With DFT (PBE), we obtain for TaBa₂ScO₆ (P4/mmm) (P4/mmm order with 67% unlike pairs) an average volume per atom of 14.4 A^3/atom. With DFT (LDA), we obtain for MoWSi₄ (Cmmm) (+3% biaxial strain in the (100) plane) an average volume per atom of 13.8 A^3/atom. With DFT (PBE), we obtain for Al₄NiRhIr₂ (P4mm) (+1.5% biaxial strain in the (001) plane) an average volume per atom of 13.4 A^3/atom. Calculations on Ti₃ZrO₈ (Pm) (-1% uniaxial strain along [100]) with DFT (PBEsol) yield an average volume per atom of 17.4 A^3/atom. With DFT (LDA), we obtain for PbSnSe₂ (P4/nmm) an average volume per atom of 26.4 A^3/atom. Calculations on TiSc₂PbO₆ (R32) (at 3 GPa) with DFT (PBE) yield an average volume per atom of 12.8 A^3/atom. Calculations on SiGe (P6₃mc) (-1.5% biaxial strain in the (0001) plane) with GFN1-xTB (tight binding) yield an average volume per atom of 22.6 A^3/atom. With r2SCAN+rVV10, we obtain for plumbous sulfate (Pmn2₁) an average volume per atom of 14.5 A^3/atom. Calculations on Sn₂HfGeO₈ (Cmm2) (+3% uniaxial strain along [100]) with MACE-MPA-0 (machine-learned potential) yield an average volume per atom of 12.1 A^3/atom. With DFT (PBEsol), we obtain for AlAuCdS₄ (R3m) an average volume per atom of 20.8 A^3/atom. Calculations on HfVNb2N4 (P2/m) with DFT (LDA) yield an average volume per atom of 10.1 A^3/atom. With EAM (force field), we obtain for Al₂Ag₃Ni₃ (Pmm2) (+2% biaxial strain in the (001) plane) an average volume per atom of 15.4 A^3/atom. Calculations on NbLi₂Se₂ (P-4m2) (+2.4% biaxial strain in the (001) plane) with MACE-MPA-0 (machine-learned potential) (remark: doubtful: it relaxed to a cell whose proportions differ from the given one's by over 8%) yield an average volume per atom of 21.1 A^3/atom. With DFT (LDA), we obtain for PbGe₂C (P3m1) (at 6 GPa) an average volume per atom of 17.5 A^3/atom. Calculations on AlGaO₃ (R-3) (at 1.5 GPa) with PET-OMat-S (machine-learned potential) yield an average volume per atom of 9.3 A^3/atom. With DFT (PBE), we obtain for Cd₂SrAs₂ (P-3m1) an average volume per atom of 26.6 A^3/atom. Calculations on HgB₂TiO₆ (R-3) (-1.5% biaxial strain in the (0001) plane) with DFT (PBE) yield an average volume per atom of 10.8 A^3/atom. Calculations on Hg₅S₃Se₂ (I-4m2) with Stillinger-Weber (force field) yield an average volume per atom of 26.3 A^3/atom. Calculations on HfSi3C4 (P3m1) with DFT (PBEsol) yield an average volume per atom of 11.7 A^3/atom. Calculations on B1 hafnium(III) nitride with DFT (PBE) yield an average volume per atom of 11.5 A^3/atom. As measured, HfN (Fm-3m) has a volume of 11.53 Å³/atom (diffraction). With GFN1-xTB (tight binding), we obtain for Al₃Ga₃NAs₅ (Pm) (+2.4% uniaxial strain along [001]) an average volume per atom of 20.8 A^3/atom. With rVV10, we obtain for WMoTe4 (P21/m) (-1.2% biaxial strain in the (001) plane) an average volume per atom of 26.7 A^3/atom. With DFT (PBEsol), we obtain for WPO₅ (Pnma) (+2% uniaxial strain along [010]) an average volume per atom of 14.3 A^3/atom. In experiments on unstrained WPO5 (Pna21), the volume is 13.67 Å³/atom (diffraction). With DFT (PBE), we obtain for Bi₂Sn₂Ni₃ (Cm) (-2% uniaxial strain along [100]) an average volume per atom of 19.8 A^3/atom. With PET-MAD-S 1.6 (machine-learned potential), we obtain for Ba2SnPbO6 (P4/mmm) (-2% biaxial strain in the (100) plane) an average volume per atom of 14.6 A^3/atom. Calculations on RePtSe₄ (P3m1) with rev-vdW-DF2 yield an average volume per atom of 21.6 A^3/atom. Calculations on Bi₂K (Fd-3m) with DFT (PBEsol) yield an average volume per atom of 35.2 A^3/atom. With DFT (r2SCAN), we obtain for NiRu₂HfSi₄ (Pm) an average volume per atom of 14.3 A^3/atom. Calculations on ScLuSi₂O₇ (C2) (+1.5% biaxial strain in the (001) plane) with DFT (PBEsol) yield an average volume per atom of 12.0 A^3/atom. With DFT (PBE), we obtain for AsTe (P6₃/mmc) (started as NiAs type) an average volume per atom of 26.3 A^3/atom. Calculations on RuCuAl (F-43m) (-1.5% biaxial strain in the (111) plane) with vdW-DF2 yield an average volume per atom of 16.5 A^3/atom. Calculations on Al₂PAs (R3m) (at 2 GPa) with PET-MAD-S 1.6 (machine-learned potential) yield an average volume per atom of 21.1 A^3/atom.